formula  space group  case  measured  functional  remark  result
titanium(III) oxide chloride (TiOCl)  -  2D form, biaxial in-plane strain ε = -1.2%  -  LDA  -  N(E) within ~0.2 eV of EF 0.454 states/eV per atom; strain energy per atom 2.873 meV per atom; mean normal membrane stress (tension positive) -1.898 N/m
MnCoPtNi  Pmmm  -  -  PBE  -  N(E) within ~0.2 eV of EF 1.220 states/eV per atom; avg. Fermi velocity vF 2.485 10⁵ m/s; electron spin polarization in an energy window around EF -9.99 %; maximum atom-resolved spin moment 3.208 μB
orthorhombic Ti₂HfCN₂  Immm  at p = 12 GPa  -  PBE  -  N(E) within ~0.2 eV of EF 0.320 states/eV per atom
tetragonal intermetallic TiTaRu₂  P4/mmm  sheared by +3% between the [100] and [001] axes  -  PBEsol  -  N(E) within ~0.2 eV of EF 0.774 states/eV per atom; avg. Fermi velocity vF 3.268 10⁵ m/s; strain energy per atom 3.933 meV per atom; shearing stress (τ) 2.852 GPa
Ti3VC2N2  Cm  -3.6% biaxial strain in the (001) plane  -  optB88-vdW  -  N(E) within ~0.2 eV of EF 0.409 states/eV per atom
tetragonal intermetallic MnCoPd  I4mm  -  -  PBEsol  doubtful  N(E) within ~0.2 eV of EF 1.236 states/eV per atom; electron spin polarization in an energy window around EF 15.43 %
TiTaCo6  P4/mmm  +2.4% uniaxial strain along [100]  -  PBE  -  N(E) within ~0.2 eV of EF 1.033 states/eV per atom
hexagonal hafnium niobium carbide HfNbC₂  P6̄m2  at the lattice parameters of TiNbC₂  -  r2SCAN  -  N(E) within ~0.2 eV of EF 0.524 states/eV per atom; avg. Fermi velocity vF 3.538 10⁵ m/s
hexagonal intermetallic Mn₃Ir  P6₃/mmc  sheared by +5.4% between the [11̄00] and [0001] axes  -  PBE  -  N(E) within ~0.2 eV of EF 1.127 states/eV per atom; strain energy per atom 17.26 meV per atom; shearing stress (τ) 8.681 GPa
monoclinic Pt₂Pd₂GeSi₃  Pm  (001) biaxial strain, ε∥ = +1%, ε⊥ = 0  -  vdW-DF  -  N(E) within ~0.2 eV of EF 0.285 states/eV per atom
tetragonal cobalt nickel silicide CoNiSi₂  P4/mmm  -3.6% (100) biaxial strain  -  PBEsol  -  N(E) within ~0.2 eV of EF 0.577 states/eV per atom; strain energy per atom 8.689 meV per atom; average in-plane stress (tensile positive) -2.317 GPa
cubic intermetallic PtZn₂  Fm3̄m  -  -  rSCAN  -  N(E) within ~0.2 eV of EF 0.272 states/eV per atom; avg. Fermi velocity vF 11.03 10⁵ m/s
rhombohedral zirconium niobium nitride ZrNb₃N₄  R3̄m  -  -  PBE  doubtful  N(E) within ~0.2 eV of EF 0.460 states/eV per atom
tetragonal titanium niobium oxide TiNbO₄  P4̄m2  at p = 1.5 GPa  -  r2SCAN  -  N(E) within ~0.2 eV of EF 0.564 states/eV per atom; electron spin polarization in an energy window around EF 97.21 %; maximum atom-resolved spin moment 0.422 μB
Cd2Ge2SSeTe2  Pmm2  -  -  r2SCAN  -  N(E) within ~0.2 eV of EF 0.012 states/eV per atom
bcc wolfram  -  -  -  WC  -  N(E) within ~0.2 eV of EF 0.454 states/eV per atom; avg. Fermi velocity vF 8.202 10⁵ m/s
trigonal Ga₂NP  P3m1  -1.5% (0001) biaxial strain  -  LDA  -  N(E) within ~0.2 eV of EF 0.095 states/eV per atom
trigonal chromium nickel selenide CrNiSe₂  P3̄m1  -  -  PBEsol  -  N(E) within ~0.2 eV of EF 0.631 states/eV per atom; electron spin polarization in an energy window around EF 52.90 %; maximum atom-resolved spin moment 2.589 μB
orthorhombic intermetallic PtNi₃  Pmmm  [010] axis strained uniaxially by +2.4%  -  PBE  -  N(E) within ~0.2 eV of EF 1.558 states/eV per atom; electron spin polarization in an energy window around EF -69.99 %; maximum atom-resolved spin moment 0.672 μB
tetragonal sodium gold chloride NaAuCl₂  P4/mmm  -  -  LDA  -  N(E) within ~0.2 eV of EF 0.144 states/eV per atom
TiNbGe4  F222  at 10 GPa  -  SCAN  -  N(E) within ~0.2 eV of EF 0.283 states/eV per atom
cubic manganese germanide Mn₃Ge  Pm3̄m  -  Mn3Ge (P63/mmc): ordered moment 2.5 μB (for Mn, roughly, at 100 K, by neutron diffraction, on a powder)  PBEsol  -  N(E) within ~0.2 eV of EF 1.121 states/eV per atom; avg. Fermi velocity vF 1.905 10⁵ m/s; electron spin polarization in an energy window around EF 61.98 %; maximum atom-resolved spin moment 1.678 μB; total-energy difference E − E_P63/mmc 22.42 meV per atom
orthorhombic intermetallic ThAu  Cmcm  -  -  r2SCAN+D4  -  N(E) within ~0.2 eV of EF 1.028 states/eV per atom; avg. Fermi velocity vF 3.339 10⁵ m/s
D023 hafnium trialuminide  -  -  -  TPSS  -  N(E) within ~0.2 eV of EF 0.288 states/eV per atom
rhombohedral hafnium vanadium carbide Hf₄VC₅  R3̄m  at the lattice parameters of Ta₄VC₅  -  PBEsol  -  N(E) within ~0.2 eV of EF 0.275 states/eV per atom
Ru7Rh  Amm2  +3.6% shear strain between [001] and [100]  -  vdW-DF2  -  N(E) within ~0.2 eV of EF 0.885 states/eV per atom
tetragonal strontium calcium niobium oxide SrCaNb₂O₆  P4/mmm  -  -  revTPSS  doubtful  N(E) within ~0.2 eV of EF 0.241 states/eV per atom
Zr2CB  P4/mmm  -  -  r2SCAN  -  N(E) within ~0.2 eV of EF 0.350 states/eV per atom; avg. Fermi velocity vF 7.032 10⁵ m/s; Voigt–Reuss–Hill shear modulus 124.2 GPa; VRH Young's modulus 306.8 GPa; elastic stiffness constant C11 347.6 GPa; elastic stiffness constant C12 139.8 GPa
ZrTiN2  P4/mmm  +3% uniaxial strain along [001]  -  PBEsol  -  N(E) within ~0.2 eV of EF 0.441 states/eV per atom; avg. Fermi velocity vF 6.995 10⁵ m/s
orthorhombic magnesium mercury zinc oxide MgHg₂ZnO₄  Pmmm  at p = 4 GPa  -  BLYP  -  N(E) within ~0.2 eV of EF 0.130 states/eV per atom
cubic hafnium ruthenium silicide HfRuSi  F4̄3m  -  -  r2SCAN  -  N(E) within ~0.2 eV of EF 1.185 states/eV per atom; avg. Fermi velocity vF 3.326 10⁵ m/s
rhombohedral ordered KAl₁.₅Ga₁.₅  R3m  -  -  PBEsol  -  N(E) within ~0.2 eV of EF 0.266 states/eV per atom